Computed values

## TiTaC2 [P2/m]
LAK results
mean density of states in a window of roughly ±0.4 eV centred on EF: 0.267 states/eV per atom

## orthorhombic WTe2, +2% uniaxial strain along [010], other dimensions held
DFT (PBE) results
mean density of states in a window of roughly ±0.4 eV centred on EF: 0.307 states/eV per atom

## PtSSe [P3m1], -1% uniaxial strain along [1-100]
PBE+D3(BJ) results
mean density of states in a window of roughly ±0.4 eV centred on EF: 0.210 states/eV per atom
strain energy: 0.846 meV/atom
stress along the uniaxial loading direction (positive for tension): -1.474 GPa

## NbPBr [P-6m2], -1.5% biaxial strain in the (0001) plane, other dimensions held
DFT-LDA results
mean density of states in a window of roughly ±0.4 eV centred on EF: 0.647 states/eV per atom

## IrNi7Si8 [Cm], at 4 GPa
DFT (PBE) results
mean density of states in a window of roughly ±0.4 eV centred on EF: 0.259 states/eV per atom

## W3VS7Se [P3m1], +2.4% biaxial strain in the (0001) plane
DFT-LDA results
mean density of states in a window of roughly ±0.4 eV centred on EF: 0.224 states/eV per atom
largest on-site spin moment: 0.056 μB
spin polarization ratio near the Fermi energy: -17.11 %

## ordered W0.5Mo0.5N [Cc], -3% biaxial strain in the (001) plane, other dimensions held
DFT (r2SCAN) results
mean density of states in a window of roughly ±0.4 eV centred on EF: 0.339 states/eV per atom
strain energy: 44.72 meV/atom
average of the two in-plane principal stresses (tension taken as positive): -24.87 GPa

## CuMnO2 [P4/mmm], at 6 GPa
DFT (PBEsol) results
mean density of states in a window of roughly ±0.4 eV centred on EF: 0.421 states/eV per atom
largest on-site spin moment: 3.694 μB
experiment: CuMnO2 (triclinic low-temperature crednerite (C-1 setting), P-1) at ambient pressure: ordered moment 3.03 μB (for Mn, 4 K, neutron powder diffraction)

## CuIn2O4 [Fd-3m]
DFT (r2SCAN) results
mean density of states in a window of roughly ±0.4 eV centred on EF: 0.444 states/eV per atom
spin polarization ratio near the Fermi energy: -96.52 %
largest on-site spin moment: 0.641 μB

## TiNb2Mo3Co7 [R3m]
DFT (r2SCAN) results
mean density of states in a window of roughly ±0.4 eV centred on EF: 1.017 states/eV per atom
spin polarization ratio near the Fermi energy: -16.35 %
largest on-site spin moment: 1.939 μB

## ordered SnSe1.25Te0.75 [Pm], on the lattice of W4Se5Te3
DFT-LDA results
mean density of states in a window of roughly ±0.4 eV centred on EF: 0.404 states/eV per atom

## Ba2YCu3O8 [P4/mmm], -3% biaxial strain in the (001) plane
WC results
remark: doubtful
mean density of states in a window of roughly ±0.4 eV centred on EF: 0.478 states/eV per atom

## ordered ZrW0.5Mo0.5S4 [P3m1], +0.75% uniaxial strain along [1-100]
DFT-LDA results
remark: doubtful
mean density of states in a window of roughly ±0.4 eV centred on EF: 0.159 states/eV per atom

## HfWTi2O8 [Cmm2]
DFT (PBEsol) results
mean density of states in a window of roughly ±0.4 eV centred on EF: 0.417 states/eV per atom
spin polarization ratio near the Fermi energy: 29.98 %
largest on-site spin moment: 0.620 μB

## PdFePtNi9 [P4mm]
DFT (PBEsol) results
mean density of states in a window of roughly ±0.4 eV centred on EF: 1.264 states/eV per atom
spin polarization ratio near the Fermi energy: -61.00 %
largest on-site spin moment: 2.899 μB

## Hf2TiNbN4 [Pmn21], -1% biaxial strain in the (001) plane
DFT (PBE) results
mean density of states in a window of roughly ±0.4 eV centred on EF: 0.353 states/eV per atom
strain energy: 4.356 meV/atom
average of the two in-plane principal stresses (tension taken as positive): -6.228 GPa

## Ta3WSi2 [C2], +1.2% shear strain between [001] and [010]
DFT (PBE) results
mean density of states in a window of roughly ±0.4 eV centred on EF: 0.636 states/eV per atom
strain energy: 0.797 meV/atom
shearing stress (τ): 1.369 GPa

## NbWS3Te [Pm], -1% biaxial strain in the (001) plane
PBE+D3(BJ) results
remark: doubtful
mean density of states in a window of roughly ±0.4 eV centred on EF: 0.528 states/eV per atom

## VWO5 [Pmn21], +1.2% biaxial strain in the (001) plane
DFT-LDA results
mean density of states in a window of roughly ±0.4 eV centred on EF: 0.218 states/eV per atom
spin polarization ratio near the Fermi energy: 60.19 %
largest on-site spin moment: 0.751 μB

## ordered Sn1.5Ge0.5C [P3m1]
DFT (PBEsol) results
mean density of states in a window of roughly ±0.4 eV centred on EF: 0.185 states/eV per atom

## TaNbTiN3 [P-6m2], +2% uniaxial strain along [11-20]
DFT (PBE) results
mean density of states in a window of roughly ±0.4 eV centred on EF: 0.371 states/eV per atom
strain energy: 6.189 meV/atom
stress along the uniaxial loading direction (positive for tension): 9.442 GPa

## Hf4Zr2C3N3 [Cm], +2.4% biaxial strain in the (010) plane, other dimensions held
DFT (PBE) results
mean density of states in a window of roughly ±0.4 eV centred on EF: 0.241 states/eV per atom
strain energy: 24.86 meV/atom
average of the two in-plane principal stresses (tension taken as positive): 12.64 GPa

## TaCr5N6 [P-6m2], -1.5% biaxial strain in the (0001) plane
DFT (r2SCAN) results
mean density of states in a window of roughly ±0.4 eV centred on EF: 0.626 states/eV per atom

## Zn3Cu5O8 [P4mm]
PBE+D3(BJ) results
remark: doubtful
mean density of states in a window of roughly ±0.4 eV centred on EF: 0.349 states/eV per atom
spin polarization ratio near the Fermi energy: -6.30 %